Q: What does Stillinger-Weber (force field) give for Hg4Zn2S3Se3 (space group P3m1)?
A: The lowest optical phonon at the zone centre (negative if imaginary) is 27.01 cm⁻¹.

Q: What does PET-OMat-S (machine-learned potential) give for BaAuP (space group I41md) (remark: without LO-TO splitting)?
A: The highest zone-center phonon is 259 cm-1.

Task: estimate the DFT (PBEsol) result for Mg3TaN3 (space group Cmcm) (-2% biaxial strain in the (100) plane).
Answer: volume 12.7 Å³/atom

Task: estimate the PET-OMat-S (machine-learned potential) result for MoCo (space group P4/mmm) (+2% biaxial strain in the (001) plane, other dimensions held).
Answer: lowest optical phonon at the zone centre (negative if imaginary) 161.9 cm⁻¹

Task: estimate the r2SCAN meta-GGA result for IrCoNi2Si2 (space group P4mm).
Answer: density of states within about 0.2 eV of the Fermi level 0.620 states/eV per atom, spin polarisation near the Fermi level -65.71 % and largest spin moment on one atom 1.357 μB

Q: What does DFT (PBEsol) give for In2PSb (space group R3m)?
A: The lowest optical phonon at the zone centre (negative if imaginary) is 27.76 cm⁻¹.

Q: What does r2SCAN meta-GGA give for Ti2Au3 (space group P4/nmm)?
A: The formation energy is -0.48 eV/atom.

Task: estimate the rigid-ion Morse (force field) result for SrZrO3 (space group R-3).
Answer: volume 15.4 Å³/atom
Experiment gives SrZrO3 (Pnma) a volume of 13.79 Å³/atom (diffraction).

Task: estimate the r2SCAN meta-GGA result for epsilon-In2S3.
Answer: lattice constant a 6.601 Å, lattice constant c 17.73 Å, density 4.852 g/cm³ and mean distance to the nearest neighbour 2.569 Å
Experiment gives it a = 6.561, c = 17.57 Å (diffraction). Experiment gives In2S3 (I41/amd) a density of 4.63 g/cm³.

Q: What does DFT (PBEsol) give for ZrNb2W3 (space group P4/mmm)?
A: The elastic constant C33 is 308.8 GPa, the elastic constant C44 is 55.54 GPa, the Poisson's ratio (Hill average) is 0.368, the longitudinal speed of sound in a polycrystal is 4.710 km/s, the transverse speed of sound in a polycrystal is 2.150 km/s and the elastic Debye temperature is 280.3 K.

Q: What does DFT (PBEsol) give for Ag2PbSnS2Se2 (space group C2) (remark: without LO-TO splitting)?
A: The highest zone-center phonon is 331 cm-1.

Q: What does DFT (PBEsol) give for Sr2TiPtO6 (space group I4/m) (remark: doubtful)?
A: The electron effective mass is 0.40 m_e.

Task: estimate the PET-OMat-S (machine-learned potential) result for BaZn2Si2 (space group P-3m1).
Answer: volume 24.0 Å³/atom

Task: estimate the HSE06 hybrid DFT result for Ba2IrNiO6 (space group Fm-3m) (remark: doubtful).
Answer: computed band gap 1.72 eV

Task: estimate the r2SCAN meta-GGA result for Ga6P3As2Sb (space group P3m1).
Answer: lattice constant a 3.971 Å, lattice constant c 19.70 Å, density 4.833 g/cm³ and mean distance to the nearest neighbour 2.409 Å

Task: estimate the vdW-DF3-opt1 result for SnSi4C5 (space group Imm2).
Answer: electron effective mass 0.30 m_e

Q: What does DFT (PBEsol) give for WRu2Ni (space group I4/mmm) (remark: without LO-TO splitting)?
A: The highest zone-center phonon is 216 cm-1.

Q: What does PBEsol+D3 give for wurtzite ZnS (space group P63mc) (+2% biaxial strain in the (10-10) plane)?
A: The volume is 19.5 Å³/atom.
In the lab, unstrained ZnS (P63mc) shows a volume of 19.81 Å³/atom (diffraction).

Q: What does HSE06 hybrid DFT give for La3GaO (space group Pm-3m) (on the lattice of La3AlO)?
A: The density of states within about 0.2 eV of the Fermi level is 0.346 states/eV per atom.

Task: estimate the r2SCAN+SOC result for Sc2RuIn (space group P4/mmm).
Answer: density of states within about 0.2 eV of the Fermi level 0.318 states/eV per atom and mean Fermi velocity 6.213 10⁵ m/s

Q: What does HSE06 hybrid DFT give for Na2BaO2 (space group P-3m1)?
A: The formation energy is -1.78 eV/atom.

Task: estimate the r2SCAN meta-GGA result for WV2 (space group Fd-3m).
Answer: density 11.22 g/cm³, mean distance to the nearest neighbour 2.605 Å, lattice constant a 6.968 Å and mean distance from the W site to its 16 nearest neighbours 2.921 Å

Task: estimate the r2SCAN+D3(BJ) result for InGaS2 (space group R3m).
Answer: lattice constant a 3.713 Å, lattice constant c 23.96 Å, density 4.332 g/cm³, mean distance to the nearest neighbour 2.428 Å, shortest distance from Ga to its first shell of neighbours 2.368 Å and longest distance from Ga to its first shell of neighbours 2.616 Å

Q: What does OFR2 give for ZrZn2Sb (space group I-4m2)?
A: The volume is 18.2 Å³/atom.

Task: estimate the N12 result for Li3H3P2 (space group Pm).
Answer: computed smallest direct gap 1.977 eV

Q: What does AM05 give for CsPbInCl6 (space group P312)?
A: The lowest optical phonon at the zone centre (negative if imaginary) is 13.37 cm⁻¹.

Q: What does HSE06 hybrid DFT give for TaVSi2P2 (space group P4mm)?
A: The computed band gap is 0.00 eV.

Q: What does r2SCAN meta-GGA give for GaAl2PAs2 (space group P3m1) (at 4 GPa)?
A: The volume is 21.0 Å³/atom.

Task: estimate the DFT (PBEsol) result for Au2Al2SSe3 (space group C2).
Answer: formation energy -0.50 eV/atom

Task: estimate the r2SCAN0 result for Zn4S2SeTe (space group R3m).
Answer: computed band gap 2.25 eV

Task: estimate the r2SCAN+rVV10 result for Hf2TiCoV4Ge4 (space group Amm2) (at 15 GPa).
Answer: computed band gap 0.00 eV

Q: What does WC give for Li2InGaTe4 (space group I-4) (remark: doubtful: it includes the strain energy of another functional's geometry)?
A: The formation energy is -0.57 eV/atom.